First-principles data

PBEsol gives cuprite (Cu2O) (biaxially strained by +3% in the (111) plane) a volume of 13 Å³ per atom. In the lab, unstrained Cu2O (Pn-3m) shows a volume of 12.97 Å³/atom (diffraction).
rigid-ion Morse (force field) gives spinel Mg2GeO4 (-1.5% [001] uniaxial strain) a lowest optical phonon at the zone centre (negative if imaginary) of 193.4 cm⁻¹.